DFT results

With rVV10, we obtain for a sheet of monoclinic In7GaSe5S3 [Pm, no. 6] (N = 2 layers) (remark: doubtful) a conduction band minimum below the vacuum level of 4.94 eV.
Calculations on the (11-20) surface of Cd3HgS2Te2 [P3m1] (10.9 Å film) with r2SCAN yield a conduction band minimum below the vacuum level of 4.08 eV.
Calculations on the (110) facet of tetragonal Sn5SSe4 [I4/mmm, no. 139] (thickness t = 11.8 Å) with HISS yield a conduction band minimum below the vacuum level of 3.36 eV.
Calculations on the (010) facet of monoclinic Hg3Zn2Se2Te3 [Cm, no. 8] (thickness t = 4.3 Å) with HSEsol yield a conduction band minimum below the vacuum level of 3.48 eV.
With PBEsol, we obtain for the (110) surface of RbHgF2Br [P21/m] (3.9 Å film) a conduction band minimum below the vacuum level of 3.91 eV.
With PBEsol, we obtain for the (110) facet of tetragonal SnPtO4 [I41md, no. 109] (thickness t = 9.3 Å) a conduction band minimum below the vacuum level of 6.31 eV.
Calculations on a sheet of rhombohedral Li2TeI6 [R-3, no. 148] (N = 2 layers) with MGGAC yield a conduction band minimum below the vacuum level of 4.24 eV.
With HSE06, we obtain for the (100) facet of monoclinic RuPS [P21/c, no. 14] (thickness t = 5.3 Å) a conduction band minimum below the vacuum level of 4.76 eV.
Calculations on the (100) surface of SnO2 [Pnma] (9.2 Å film) with r2SCAN+D3(BJ) yield a conduction band minimum below the vacuum level of 6.36 eV. Measurements on SnO2 (P42/mnm) find an electron affinity of 4.8 eV.
With HSE06, we obtain for the (010) facet of orthorhombic In2Al3P3As2 [Imm2, no. 44] (thickness t = 8.1 Å) a conduction band minimum below the vacuum level of 4.00 eV.
Calculations on the (11-20) facet of trigonal CsScGeBr6 [P312, no. 149] (thickness t = 10.5 Å) with PBEsol yield a conduction band minimum below the vacuum level of 3.52 eV.
Calculations on the (11-20) facet of rhombohedral MgPb2Sn2S5 [R3m, no. 160] (thickness t = 4.0 Å) with LDA yield a conduction band minimum below the vacuum level of 3.27 eV.
With rSCAN, we obtain for a sheet of monoclinic W2S3Se [P21/m, no. 11] (1L) (remark: doubtful) a conduction band minimum below the vacuum level of 4.11 eV.
Calculations on the (11-20) facet of rhombohedral Sr2AsCl [R-3m, no. 166] (thickness t = 4.5 Å) with HISS yield a conduction band minimum below the vacuum level of 2.13 eV.
With PBEsol, we obtain for the (100) facet of tetragonal Ag2CuPS4 [I-4, no. 82] (thickness t = 8.3 Å) a conduction band minimum below the vacuum level of 4.29 eV.
Calculations on the (010) surface of RbAu2PSe4 [I222] (12.0 Å film) with r2SCAN yield a conduction band minimum below the vacuum level of 3.52 eV.
With HSE06, we obtain for the (010) facet of monoclinic Mg3S2Se [Cc, no. 9] (thickness t = 12.2 Å) a conduction band minimum below the vacuum level of 2.96 eV.
Calculations on a sheet of monoclinic Mo2SeS3 [Pm, no. 6] (N = 3 layers) with rev-vdW-DF2 (remark: doubtful) yield a conduction band minimum below the vacuum level of 5.11 eV.
Calculations on the (010) facet of orthorhombic caesium tribromide [Pnma, no. 62] (thickness t = 13.1 Å) with HSE06 yield a conduction band minimum below the vacuum level of 3.43 eV.
Calculations on the neutral sulfur vacancy (V_S) (site 2 of 5) in a sheet of Sn4GeS5Se5 (30-atom supercell) with r2SCAN (remark: doubtful) yield a conduction band minimum below the vacuum level of 5.19 eV.
Calculations on the (11-20) facet of trigonal CsYSnCl6 [P312, no. 149] (thickness t = 10.8 Å) with HSE06 yield a conduction band minimum below the vacuum level of 2.31 eV.
Calculations on the (100) facet of tetragonal Rb2MgCl2Br2 [I4/mmm, no. 139] (thickness t = 7.5 Å) with PBEsol yield a conduction band minimum below the vacuum level of 1.97 eV.
With LDA, we obtain for the (001) facet of rocksalt stannous selenide (thickness t = 14.9 Å) a conduction band minimum below the vacuum level of 4.20 eV. When SnSe (orthorhombic (GeS-type, Pnma)) is measured, the electron affinity is 4.03 eV ((100) face, photoemission plus optical absorption).
Calculations on a sheet of Sb2AsSe2 [C2/m] (1 layer) with rVV10 yield a conduction band minimum below the vacuum level of 3.80 eV.